DFT results

Ga8P7Sb (space group I-42m, no. 121) (same cell size and shape as Ga8As7Sb) was studied in HSE06 hybrid DFT, where its calculated smallest direct gap equals 1.397 eV.

CoNiAl2 (space group Amm2) was studied in PET-OMat-S (machine-learned potential), where its volume equals 12 Å³/atom.

Zn2SnSe4 (space group I-42m, no. 121) was studied in r2SCAN meta-GGA, where its lowest optical phonon at the zone centre (negative if imaginary) equals 73.49 cm⁻¹.

Within LAK, BaPdAs (space group P-6m2, no. 187) is found to have a mean Fermi velocity of 5.057 10⁵ m/s.

Within BLYP+D3(BJ), cubic perovskite SrSnO3 is found to have a volume of 14 Å³/atom. In the lab, SrSnO3 (Pnma) shows a volume of 13.07 Å³/atom (diffraction).

In4BAs3Sb2 (space group R3m, no. 160) (biaxially strained by +1% in the (11-20) plane) was studied in DFT (PBEsol), where its energy relative to the unstrained cell equals 1.716 meV/atom and its mean in-plane stress, positive in tension equals 1.067 GPa.

FeIrSe3 (space group Cmc21) was studied in SevenNet-l3i5 (machine-learned potential), where its formation energy equals -0.2 eV/atom.

Within r2SCAN meta-GGA, Co2PtCu (space group P4mm, no. 99) is found to have a calculated band gap of 0.0 eV.

cubic LaCuO3 (under 16 GPa) was studied in HSE06 hybrid DFT, where its calculated band gap equals 0.0 eV.

Ag7Cu (space group Fmmm) was studied in DFT (PBEsol), where its lowest optical phonon at the zone centre (negative if imaginary) equals 66.47 cm⁻¹.

Sc4PtNi2Ge (space group R-3m, no. 166) was studied in MACE-MPA-0 (machine-learned potential), where its volume equals 17 Å³/atom.

Within r2SCAN meta-GGA, Cu7In (space group Fm-3m) is found to have a formation energy of 0.0 eV/atom.

CrPt3 (space group I4/mmm, no. 139) (opposite spins on successive (110) layers) was studied in r2SCAN meta-GGA (remark: doubtful: it includes the strain energy of another functional's geometry), where its energy relative to the ferromagnetic start equals -68.14 meV per Cr atom.

Within r2SCAN meta-GGA, MgPb3S2SeTe (space group I4mm, no. 107) (under uniaxial strain of +1.6% in the [110] direction) is found to have a lattice constant a of 6.036 Å, a lattice constant c of 24.96 Å, a density of 6.697 g/cm³, a mean distance to the nearest neighbour of 2.772 Å, a shortest distance from Mg to its first shell of neighbours of 2.461 Å and a longest distance from Mg to its first shell of neighbours of 2.580 Å.

Within DFT (PBEsol), Fe3Cu (space group Cmcm, no. 63) is found to have a density of 8.536 g/cm³, a mean distance to the nearest neighbour of 2.428 Å, a lattice constant a of 5.490 Å, a lattice constant b of 8.117 Å and a lattice constant c of 4.035 Å.

CsFeF6 (space group R-3m, no. 166) was studied in rSCAN, where its hole mass (harmonic mean over directions) equals 5.095 m_e and its largest spin moment on one atom equals 2.462 μB.

TaMoS2Te2 (space group P3m1) was studied in rev-vdW-DF2, where its formation energy equals -0.6 eV/atom.

Within PBEsol+SOC, L12 Ni3Fe (space group Pm-3m, no. 221) is found to have a density of states within about 0.2 eV of the Fermi level of 0.791 states/eV per atom, a largest spin moment on one atom of 2.855 μB and a largest orbital moment on one atom, in size of 0.056 μB. When it is measured, the ordered moment is 2.97 μB (Cu3Au type (L1_2), for Fe, 298 K, neutron diffraction and magnetization).

C2ClNO (space group P-1, no. 2) was studied in N12-SX, where its calculated smallest direct gap equals 5.177 eV.

Within PET-OMat-S (machine-learned potential), Bi5GeS5 (space group C2/m, no. 12) is found to have a volume of 27 Å³/atom.

Within MVS, SrO2 (space group I4/mmm, no. 139) (under 3 GPa) is found to have a calculated band gap of 3.4 eV.

Within PET-OMat-S (machine-learned potential), Fe4Co3Mn (space group Pmmm, no. 47) is found to have a bulk modulus of 86 GPa.

Within DFT (PBEsol), Zr2C (space group P-3m1, no. 164) is found to have a formation energy of -0.6 eV/atom.

Within DFT (PBEsol), alpha-AgSbS2 (space group C2/c, no. 15) (+2.4% biaxial (100) strain at constant perpendicular cell length) is found to have an energy relative to the unstrained cell of 5.797 meV/atom and a mean in-plane stress, positive in tension of 1.673 GPa.

Within HSE06 hybrid DFT, ScPtPd2 (space group P4/mmm, no. 123) is found to have a bulk modulus of 172 GPa.

V2Co (space group I4/mcm, no. 140) was studied in PET-OMat-S (machine-learned potential) (remark: without LO-TO splitting), where its highest zone-center phonon frequency equals 372 cm-1.

SrBaSb (space group I4/mmm) was studied in DFT (PBEsol), where its formation energy equals -0.9 eV/atom.

Within rMGGAC, AuSbSe (space group C2/m, no. 12) (same cell size and shape as AuSbTe) is found to have a calculated band gap of 0.0 eV.

SrNbNO2 (space group P4mm, no. 99) was studied in MS2, where its volume equals 14 Å³/atom.

Within DFT (PBEsol), MnCoCdSi (space group P4mm, no. 99) (+3.6% biaxial (100) strain at constant perpendicular cell length) is found to have a density of states within about 0.2 eV of the Fermi level of 0.454 states/eV per atom, a mean Fermi velocity of 3.744 10⁵ m/s, a spin polarisation near the Fermi level of -10.41 %, a largest spin moment on one atom of 2.643 μB, an energy relative to the unstrained cell of 31.88 meV/atom and a mean in-plane stress, positive in tension of 9.923 GPa.

ScMn2Ga5 (space group I4/mmm, no. 139) (opposite spins on successive (100) layers) was studied in DFT (PBEsol), where its density of states within about 0.4 eV of the Fermi level equals 0.675 states/eV per atom, its largest spin moment on one atom equals 2.358 μB and its energy relative to the ferromagnetic start equals 205.4 meV per Mn atom.

Within r2SCAN meta-GGA, LaScAl2O6 (space group P-3m1) (+1.5% uniaxial strain along [11-20], other dimensions held) is found to have a mean distance to the nearest neighbour of 1.933 Å, a shortest distance from Sc to its first shell of neighbours of 2.186 Å and a longest distance from Sc to its first shell of neighbours of 2.203 Å.